- (101) orthorhombic Au2GeSe2S surface [Cmc21, orthorhombic]: r²SCAN+rVV10 (remark: perhaps lowered by a distortion) surface energy γ 0.26 J/m²
- Ti8SnSi7 [P-1]: r2SCAN meta-GGA mean E_vac for a set of vacancies 1.47 eV
- tetragonal Ga2SiTe [I-42d, tetragonal], interstitial I: r²SCAN+rVV10 (remark: may include the filling of a band, with the framework broken) binding energy of a single interstitial I atom -2.90 eV
- rhombohedral PbSnB2O6 [R-3, rhombohedral]: HSE06 hybrid DFT computed bandgap 4.91 eV
- (01-18) rhombohedral TiZr3N4 surface [R-3m, rhombohedral]: RPBE H adsorption energy (RPBE) -0.07 eV, ΔE_OH* (RPBE) -1.312 eV, RPBE adsorption energy of H relative to that of OH 1.25 eV
- RhPt [R-3m], (01-12) surface: r2SCAN meta-GGA surface energy γ 1.92 J/m²
- orthorhombic CuYBaTe3 [Cmcm, orthorhombic]: the study of doping limits (r²SCAN+rVV10, against HSE06's band edges) E_CBM − E_pin for n-type doping 0.32 eV, Fermi-level limit for hole doping, measured upward from the top of the valence band -0.34 eV
- Ag2InGaO4 [P-3m1]: r2SCAN meta-GGA degree of elongation of the equilibrium particle shape 2.03, flatness of the equilibrium crystal habit 1, Wulff area ratio A_{hkl}/A_total for the dominant form 70 %, ⟨γ⟩_Wulff 0.821 J/m², formation energy of a 5 nm nanoparticle -1.189 eV per atom, particle sphericity from the Wulff construction 0.86
- triclinic Cr12CdBa17S36 [P1, triclinic]: HSE06 hybrid DFT computed bandgap 1.57 eV
- (011) triclinic MgGe4V2O12 surface [P1, triclinic]: r²SCAN+U (remark: with the H2O split) energy change upon H2O adsorption on a metal or metalloid ion -0.98 eV, ΔΔE_ads(H2O − NH3) at a metal/metalloid ion site 0.08 eV
- (100) orthorhombic AlPdSr surface [Pbcm, orthorhombic]: RPA, on RPBE's structures CO adsorption energy (RPA) -0.84 eV
- (100) monoclinic PtTe5 surface [P2/m, monoclinic]: r2SCAN meta-GGA surface energy γ 0.25 J/m²
- orthorhombic Mo13V3 [Amm2, orthorhombic]: r2SCAN meta-GGA magnetization M 0.00 μ_B/atom
- CuMgGaTe3 [Cm]: r²SCAN+rVV10 calculated density 5.15 g/cm³, energy above the lowest-energy combination of other phases 38 meV atom⁻¹, cohesive energy E_c 3.27 eV per atom
- rhombohedral WCa3O6 [R-3, rhombohedral]: r²SCAN+rVV10 mean atomic volume 13.7 Å3/atom [experimental value: WCa3O6 (P21/c): volume 12.91 Å³/atom (diffraction)]
- tetragonal CuPdHf [P4/nmm, tetragonal]: r2SCAN meta-GGA calculated density 12.07 g/cm³, energy above the lowest-energy combination of other phases 22 meV atom⁻¹, cohesive energy E_c 5.31 eV per atom, density of states at the Fermi level 0.32 per eV per atom